DFT results

With HSE06, we obtain for In₆AlSb₇ [R3, no. 146] a calculated widest gap near the Fermi level of 0.615 eV and a calculated gap between filled and empty levels of 0.615 eV.

Calculations on CoNiInSb [Pmma] with PBEsol yield a density of states within about 0.4 eV of the Fermi level of 0.697 states/eV per atom, a spin polarisation near the Fermi level of -31.18 %, a shear modulus (Hill average) of 48.80 GPa, a Young's modulus (Hill average) of 129.7 GPa, a largest spin moment on one atom of 0.757 μB and a Poisson's ratio (Hill average) of 0.329.

Calculations on a hafnium-for-titanium substitution in Ti₂Mo₃Si₃ [C2/c, no. 15] (1/8 substitution) with HSE06 (remark: doubtful: it includes the strain energy of another functional's geometry) yield a substitution energy of 0.36 eV.

Calculations on Al₃AsSb₂ (100) [I4̄m2, no. 119] (film 4.3 angstroms in thickness) with r²SCAN+rVV10 yield a calculated band gap of 1.67 eV.

Calculations on a molybdenum-for-tantalum substitution in M-YTaO₄ (25% Mo-doped) with AM05 yield a net spin moment of the cell of 1 μB and a largest spin moment on one atom of 0.712 μB.

With HSE06, we obtain for Co substituting for Mo (site 2 of 2) in alpha-NiMoO4 [C2/m] (1 in 4) a substitution energy of 8.16 eV.

With r2SCAN, we obtain for UPS [P4/nmm, no. 129] a calculated band gap of 0.00 eV. Experimentally, it has a band gap of 0 eV (a metal, no gap).

Calculations on a hafnium-for-titanium substitution (12-fold site) in Ti₆Ga₂P [P6̄2m, no. 189] (1/18 substitution) with HSE06 yield a substitution energy of 0.51 eV.